DFT results

compound; space group; system; functional; result; experiment
monoclinic barium chromium fluoride (Ba₂CrF₆); #14; -; r²SCAN+U; density 4.69 g/cc; -
zinc-blende magnesium selenide; #216; -; DD-RSH-CAM with spin-orbit coupling; calculated energy gap 4.48 eV; band gap = 4.0 eV (zincblende)
hexagonal lithium tantalum selenide (LiTaSe₂); #187; -; r2SCAN meta-GGA; "density 7.32 g/cc; E_compound − E_competing phases 128 meV per atom; E_coh 4.67 eV/atom; Fermi-level density of states 0.21 per eV per atom"; -
tetragonal lithium silver indium selenide (LiAgIn₂Se₄); #82; -; DD-RSH-CAM with spin-orbit coupling; calculated energy by which the lowest direct gap exceeds the band gap with the DD-RSH-CAM functional 0.00 eV; -
monoclinic MgZnSi₂O₆; #15; -; DFT (PBE); net spin moment 0.00 μ_B/atom; -
monoclinic Rb₃Mo₇S₁₄F₃; #12; -; r²SCAN+rVV10; average volume per atom 20.7 Å³ per atom; -
KSnAs; P-43m; -; r2SCAN meta-GGA; net spin moment 0.00 μ_B/atom; -
orthorhombic tungsten cobalt boride (WCoB); #62; -; DFT (PBEsol); average volume per atom 10.0 Å³ per atom; volume = 10.20 Å³/atom (diffraction)
cubic GdCu intermetallic; #221; -; r2SCAN meta-GGA; "G-modulus 35 GPa; elastic modulus (E) 90 GPa"; -
Ra2LaPaO6; R-3; -; r2SCAN meta-GGA; average volume per atom 18.5 Å³ per atom; -
triclinic CuZrTe₂Cl₆; #2; -; r²SCAN+rVV10; "density 3.57 g/cc; E_compound − E_competing phases 38 meV per atom; E_coh 3.59 eV/atom"; -
SrCa(O2)2; I41/a; -; HSE06 hybrid DFT; net spin moment 0.00 μ_B/atom; -
orthorhombic rubidium mercury selenide (Rb₂HgSe₂); #72; -; DFT (PBE); average volume per atom 37.2 Å³ per atom; -
monoclinic lutetium hafnium tantalum oxide (LuHfTaO₆); #8; -; r2SCAN meta-GGA; average volume per atom 11.6 Å³ per atom; -
hexagonal barium cobalt nitride (Ba₃CoN₃); #176; double counting: fixed, kelvin: 600; PBEsol+DMFT at 600 K with a fixed double counting, paramagnetic; "energy gap from paramagnetic DMFT 0.0 eV; correlation-induced mass enhancement calculated with DMFT 2.7; Sommerfeld coefficient γ per formula unit from DMFT 49.5 mJ/(mol K²); largest screened local moment along one axis from paramagnetic DMFT 1.3 μB; largest single-axis instantaneous local moment from dynamical mean-field theory 1.82 μB"; -
Li2GaAlTe4; I-4; -; HSE06 under pressure (with r²SCAN's cells and pressures); "HSE06 hydrostatic gap deformation potential ∂Eg/∂ln V 1.16 eV; change in the lowest direct HSE06 energy gap per unit volumetric strain -3.00 eV"; -